Calculated properties

LiLuTl (P6$_3$/mmc) by r2SCAN -> bulk modulus 53 GPa
CaY (Pm$\bar{3}$m) by PBE -> calculated band gap 0.0 eV
Sr$_2$MnTeO$_6$ (P2$_1$/c) by r2SCAN -> volume 13 Å³ per atom
TlLaSe$_2$ (I4$_1$/amd) by HSEsol -> calculated band gap 1.1 eV
NaSrRe$_3$O$_{12}$ (P6$_3$/m) by HSE06 -> calculated band gap 6.0 eV
NiCoPt$_2$O$_6$ (R3) by r²SCAN+U -> volume 11 Å³ per atom
hexagonal bromide of Millon's base by r²SCAN+rVV10 -> shear modulus 12 GPa, Young's modulus 34 GPa
NaCaYF$_6$ (P3) by HSE06 -> calculated least direct gap 10.07 eV
magnesium cyanamide (I$\bar{4}$2d) by r2SCAN -> net moment 0.0 μB per atom
boron oxide (R$\bar{3}$c) by r²SCAN+rVV10 -> bulk modulus 58 GPa [measured: B2O3 (amorphous): bulk modulus 13 GPa (adiabatic)]
CuTaO3 (C2/m) by r²SCANh -> calculated least direct gap 2.64 eV, calculated band gap with spin-orbit coupling 2.57 eV, density 7.08 g/cm³, energy above competing phases 39 meV/atom [measured: CuTaO3 (R-3c): band gap 2.23 eV (powder, diffuse reflectance)]
O3-NaTiO$_2$, bands: r2scan, kelvin: 600 by r²SCAN+DMFT on the frontier bands at 600 K -> instantaneous local moment along one axis by DMFT on the frontier bands 1 μB
alumina (Pbcn) by HSE06 -> calculated least direct gap 7.57 eV, density 4.09 g/cm³, energy above competing phases 101 meV/atom [measured: Al2O3 (hR10, R-3c): band gap 8.7 eV (ceramic, >99% purity); Al2O3 (phase not stated): density 3.986 g/cm³ (X-ray)]
BaGeOTeSe (P212121) by HSE06+D3 -> energy of formation -1.5 eV per atom
Ta2H (P-3m1) by r2SCAN -> net moment 0.0 μB per atom
SrCu2GeSe4 (Ama2) by r2SCAN -> mass that the first step takes up as O2 1.1 %
SrPdTeO$_6$ (P312) by r²SCAN+rVV10 -> energy of formation -1.6 eV per atom
Y(SeO3)F (P21/m) by HSE06 -> calculated least direct gap 5.70 eV, density 3.88 g/cm³, energy above competing phases -18 meV/atom
BaCuInP$_2$ (I$\bar{4}$m2) by HSE06 -> calculated least direct gap 0.97 eV
Cu$_3$PtTe$_2$I$_3$ (P$\bar{3}$m1) by HSE06 with spin-orbit coupling -> calculated band gap 0.2 eV
RaPb$_4$WO$_8$ (P$\bar{4}$n2) by r2SCAN -> volume 21 Å³ per atom
Ti$_5$Mn$_7$H$_3$ (P3), double counting: fixed, kelvin: 600 by PBEsol+DMFT at 600 K with a fixed double counting -> magnetic ions' share of the states at the poorer edge of the gap by DMFT, taken as 0 if there is no gap or a wide band sets it 0.0 %
Pa$_4$Sb$_3$ (I$\bar{4}$3d) by the learned potential PET-MAD, at its own relaxed structure and not DFT's -> volume, as a learned potential alone relaxes it 27.18 Å³ per atom, formation energy, as a learned potential alone relaxes it -0.670 eV per atom, energy above rivals, as a learned potential alone relaxes it 51 meV per atom
Ca$_2$Hf$_3$O$_8$ (Pm) by r2SCAN -> net moment 0.0 μB per atom
Cr2SiO4 (I41/amd) by r²SCAN+U -> density 3.95 g/cm³, energy above competing phases 78 meV/atom
scheelite-type HfSiO4 (I41/a) by PBE -> energy of formation -3.1 eV per atom [measured: HfSiO4 (I41/amd): formation enthalpy -2050 kJ/mol, or -3.542 eV/atom (powder, 298 K, drop solution calorimetry)]
Rb$_2$CdP$_2$O$_7$ (P2$_1$/c) by r²SCAN+rVV10 -> bulk modulus 39 GPa
FeCuAl$_2$ (Fm$\bar{3}$m), no spin by r2SCAN -> energy of formation -0.1 eV per atom
LuFeCo (Imma), transition: Curie by r²SCAN linear response, Monte Carlo -> Curie temperature by linear response 1239 K
CsPbInSe$_3$ (Cmcm) by r²SCAN+rVV10 -> density 5.63 g/cm³, energy above competing phases 59 meV/atom, cohesive energy 3.38 eV/atom
K2NaAlF6 (Fm-3m) by HSE06 -> calculated band gap 9.5 eV
barium hexafluorozirconate (P6$_3$/mmc) by PBE -> volume 25 Å³ per atom [measured: BaZrF6 (Cmme): volume 15.02 Å³/atom (293 K, diffraction)]